Experiment gives ScAlO3 (Pnma) a volume of 9.30 Å³/atom (diffraction). r2SCAN meta-GGA predicts that ScAlO3 (space group P-6m2) has a volume of 10 Å³ per atom.

HSE06 hybrid DFT gives ZnBe<sub>2</sub>N<sub>2</sub> (space group P-3m1) (nonmagnetic calculation) a volume of 8 Å³ per atom.

r2SCAN meta-GGA gives TiNbVO<sub>6</sub> (space group P2<sub>1</sub>) a volume of 11 Å³ per atom.

DFT (PBEsol) predicts that Pt<sub>3</sub>Ga<sub>2</sub> (space group R-3c) has a volume of 15 Å³ per atom.

r2SCAN meta-GGA predicts that SnGe2Si5 (space group R-3m) has a volume of 22 Å³ per atom.

r2SCAN+rVV10 predicts that 2H-tungsten telluride has a volume of 26 Å³ per atom.

r2SCAN meta-GGA predicts that CdInGeAsSeCl2 (space group P3m1) has a volume of 27 Å³ per atom.

r2SCAN meta-GGA predicts that Na<sub>4</sub>SrPd (space group Cmcm) has a volume of 34 Å³ per atom.

In the lab, NdPdSb2 (P4/nmm) shows a volume of 23.91 Å³/atom (diffraction). r2SCAN meta-GGA gives NdPdSb<sub>2</sub> (space group P4/nmm) a volume of 25 Å³ per atom.

In experiments on CdP2 (Pna21), the volume is 23.07 Å³/atom (diffraction). HSE06 hybrid DFT gives cadmium diphosphide (space group I4<sub>1</sub>22) a volume of 22 Å³ per atom.

r2SCAN meta-GGA predicts that C15 GdFe<sub>2</sub> (space group Fd-3m) has a volume of 17 Å³ per atom.

DFT (PBEsol) gives ZrMoGe<sub>4</sub> (space group P4/mmm) a volume of 16 Å³ per atom.